{"formula": "monoclinic MgCd2Zn3O6", "sg": "Cm", "case": "+3.6% biaxial strain in the (100) plane", "xc": "MACE-MPA-0+D3(BJ) (machine-learned potential)", "volume [Å³/atom]": 13.8}
{"formula": "tetragonal Ga3SbAs2", "sg": "I-4m2", "xc": "PBE", "volume [Å³/atom]": 25.8}
{"formula": "β-LiAlH4", "case": "+2% uniaxial strain along [001]", "xc": "PET-OMAD-S+D3(BJ) (machine-learned potential)", "volume [Å³/atom]": 8.0, "measured": "unstrained LiAlH4 (P21/c): volume 11.47 Å³/atom (diffraction)"}
{"formula": "β-cristobalite SiO2", "sg": "I-42d", "case": "-0.5% biaxial strain in the (001) plane", "xc": "PW91", "volume [Å³/atom]": 15.5, "measured": "unstrained SiO2 (P3121): volume 12.62 Å³/atom (diffraction)"}
{"formula": "trigonal Mg2ZnO3", "sg": "P-3m1", "case": "+1.6% uniaxial strain along [1-100]", "xc": "r2SCAN", "volume [Å³/atom]": 9.5}
{"formula": "Ge3Si3N8", "sg": "P-6", "case": "at 20 GPa", "xc": "MACE-MPA-0 (machine-learned potential)", "volume [Å³/atom]": 10.6}
{"formula": "monoclinic Pt3PdSi4", "sg": "Pm", "case": "+2.4% biaxial strain in the (100) plane", "xc": "SevenNet-l3i5 (machine-learned potential)", "volume [Å³/atom]": 15.7}
{"formula": "tetragonal Ni3Cu4", "sg": "I4/mmm", "xc": "EAM (force field)", "volume [Å³/atom]": 11.5}